copper metasilicate (Pmma), Au incorporated on the Cu sublattice (AuCu), site fraction 1/6 by HSE06 hybrid DFT (remark: not the ground state; doubtful) => calculated widest band gap in the vicinity of the Fermi level 2.392 eV; vs lab value: undoped CuSiO3 (dehydrated dioptase, R-3): band gap = 3.52 eV (powder, 300 K, UV-VIS reflectance)
HfVF6 (Fm-3m), Cr incorporated on the vanadium sublattice (Cr_V), site fraction 1/4 by r2SCAN meta-GGA => calculated widest band gap in the vicinity of the Fermi level 1.528 eV
ordered Hg0.4Zn0.6Te (Cm), Au incorporated on the Hg sublattice (AuHg) (site 1 of 2), site fraction 1/6 by HSE06 hybrid DFT => calculated widest band gap in the vicinity of the Fermi level 0.978 eV, calculated occupied-unoccupied gap 0.000 eV
ferroelectric LiNbO3 (R3c), Ca substituting for Nb, 1 in 8 by DD-RSH-CAM (remark: doubtful) => calculated widest band gap in the vicinity of the Fermi level 4.066 eV; vs lab value: undoped LiNbO3 (R3c): optical gap = 3.7 eV (298 K)
Pb7SSe4Te2 (C2/m), neutral Se vacancy (site 1 of 2), 42-atom cell by DFT-LDA => calculated widest band gap in the vicinity of the Fermi level 0.470 eV, calculated occupied-unoccupied gap 0.470 eV
In4Ga2P3As3 (Pm), Zn substituting for Ga (next to 1 As and 3 P), 1 in 4 by r2SCAN meta-GGA => calculated widest band gap in the vicinity of the Fermi level 0.658 eV, calculated occupied-unoccupied gap 0.000 eV
Pb5Sn2S5Se2 (Cm) by HSE06 hybrid DFT => calculated widest band gap in the vicinity of the Fermi level 0.437 eV, calculated occupied-unoccupied gap 0.437 eV
sodium diselenide (P63/mmc) by DFT (PBEsol) => calculated widest band gap in the vicinity of the Fermi level 0.448 eV, calculated occupied-unoccupied gap 0.448 eV